Computed values

PBEsol predicts that CoNi₄Si₁₀ (space group I4/m) (sheared by +4.5% between the [001] and [100] axes) has a density of states within about 0.4 eV of the Fermi energy of 0.242 states/eV per atom, a strain energy Es of 9.017 meV per atom and a shear stress component of 4.642 GPa.

MACE-MPA-0 (machine-learned potential) gives CrMnV₂O₈ (space group C2/m) (+1% biaxial strain parallel to (001), zero out-of-plane strain) a strain energy Es of 1.783 meV per atom and an average in-plane stress (tensile positive) of 2.239 GPa.

PET-OMat-S (machine-learned potential) predicts that Ba₂NbSnO₆ (space group P4/mmm) ((110)-plane biaxial strain: +1.6%) has a strain energy Es of 4.891 meV per atom and an average in-plane stress (tensile positive) of 3.211 GPa.

PBEsol predicts that ordered Sn₀.₅Ge₀.₅Te (space group Cm) has a heat of formation of -0.19 eV per atom.

PBE gives Sc₄InGaN₆ (space group C2/m) ((001)-plane biaxial strain: -4.5%) (remark: doubtful) a CBM effective mass of 0.45 m0.

PBE+D3(BJ) gives CdCl2 (space group R-3m) (+1.5% uniaxial strain along [1-100]) a strain energy Es of 0.611 meV per atom and a uniaxial stress σ (positive in tension) of 0.633 GPa.

PBEsol gives a sheet of Ga2TeSe (+1% biaxial strain in its plane) (remark: without LO-TO splitting) a maximum zone-center phonon frequency (no LO-TO splitting) of 293 1/cm.

rigid-ion Morse (force field) predicts that ZrSi₂O₆ (space group C222) (+4.5% biaxial strain parallel to (001), zero out-of-plane strain) has a strain energy Es of 47.91 meV per atom and an average in-plane stress (tensile positive) of 9.007 GPa.

PBEsol gives CsPbBr₂I (space group Amm2) (+3% uniaxial strain parallel to [100]) a CBM effective mass of 0.20 m0.

PBEsol gives Hf₂TiIrSi₄ (space group Pm) (-2.25% uniaxial strain parallel to [010]) a mean atomic volume of 15.3 Å^3/atom.

EAM (force field) predicts that Fe₄CoPd₅ (space group P4/mmm) has a Hill shear modulus of 56.83 GPa, a VRH-averaged elastic modulus E of 154.1 GPa, an elastic stiffness coefficient c11 of 273.1 GPa, an elastic stiffness coefficient c12 of 108.5 GPa, an elastic stiffness coefficient c13 of 159.6 GPa and an elastic stiffness coefficient c33 of 205.1 GPa.

PBEsol predicts that ordered Zr₀.₅Hf₀.₅S₂ (space group R3̄m) has a heat of formation of -1.38 eV per atom.

PBEsol predicts that Hf₃Al₃C₅ (space group P6₃/mmc) has a mean atomic volume of 11.7 Å^3/atom.

LDA gives ordered Mg₀.₅Zn₀.₅Se (space group R3̄m) (remark: doubtful: the gap is so narrow that the bands may be inverted) a hole conductivity effective mass (directional harmonic mean) of 0.547 m0.

PBEsol gives wurtzite MgO (space group P63mc) (remark: without LO-TO splitting) a maximum zone-center phonon frequency (no LO-TO splitting) of 526 1/cm. Measurements on MgO (rocksalt, Fm-3m) find a highest zone-centre phonon of 396 cm⁻¹ (single crystal, 300 K, infrared spectroscopic ellipsometry).

PBEsol gives HfTa2C3 (space group P-3m1) (-1.5% uniaxial strain along [1-100]) a density of states within about 0.2 eV of the Fermi energy of 0.277 states/eV per atom, a strain energy Es of 4.037 meV per atom and a uniaxial stress σ (positive in tension) of -7.595 GPa.